DFT results

Calculations on Co20Zn3C6 [Fm-3m] with DFT (PBE) yield an energy of formation of 0.1 eV/atom. Calculations on NiO [R3̄m] with rigid-ion Morse (force field) yield a volume of 9 Å³/atom. In experiments on NiO (Fm-3m), the volume is 9.11 Å³/atom (diffraction). With TPSS, we obtain for Pb₂TiTaO₆ [P4/mmm] (+1% uniaxial strain along [100]) a density of states within about 0.2 eV of the Fermi level of 0.289 states/eV per atom and a spin polarisation near the Fermi level of 24.95 %. With DFT-LDA, we obtain for AlBN2 [R3m] (at 10 GPa) a mean electronic relative permittivity of 4.776, a long-wavelength refractive index (mean over directions) of 2.186 and a birefringence (extraordinary less ordinary index) of -0.002. With GFN1-xTB (tight binding), we obtain for GaP a bulk modulus of 69 GPa. In the lab, it shows a bulk modulus of 88.2 GPa (300 K, from measured elastic constants). Calculations on 2H-NbTe₂ with r2SCAN+rVV10 yield a volume of 27 Å³/atom. As measured, NbTe2 (C2/m) has a volume of 26.20 Å³/atom (diffraction). With DFT (PBEsol), we obtain for Mg₃P₂ [P3̄m1] a volume of 19 Å³/atom. In the lab, Mg3P2 (Pn-3m) shows a volume of 20.75 Å³/atom (diffraction). Calculations on InGaN₂ [R3m] (at 1 GPa) with DFT (PBEsol) yield a lattice constant a of 3.343 Å, a lattice constant c of 16.52 Å, a density of 6.625 g/cm³, a mean distance to the nearest neighbour of 1.988 Å and a mean distance from the N site to its 4 nearest neighbours of 2.055 Å. With DFT-LDA, we obtain for Ba₂ZrSnO₆ [P4/mmm] a computed band gap of 3.2 eV. In experiments on BaZr0.5Sn0.5O3 (alloy, Pm-3m), the band gap is 4.2 eV (UV-vis diffuse reflectance at room temperature). With DFT (PBE), we obtain for baddeleyite-type TiO₂ [P2₁/c] (+1.6% biaxial strain in the (001) plane, other dimensions held) a computed smallest direct gap of 2.344 eV. In experiments on unstrained TiO2 (anatase, I41/amd), the smallest direct gap is 3.98 eV (experiment quoted from earlier work). Calculations on TiCoGe [P6̄2m] (+1.5% biaxial strain in the (0001) plane, other dimensions held) with DFT (PBE) yield a mean distance to the nearest neighbour of 2.495 Å, a shortest distance from Ge to its first shell of neighbours of 2.420 Å and a longest distance from Ge to its first shell of neighbours of 2.694 Å. Calculations on KAuF4 [I4/mcm] with DFT (PBE) yield a volume of 19 Å³/atom. When it is measured, the volume is 17.01 Å³/atom (diffraction).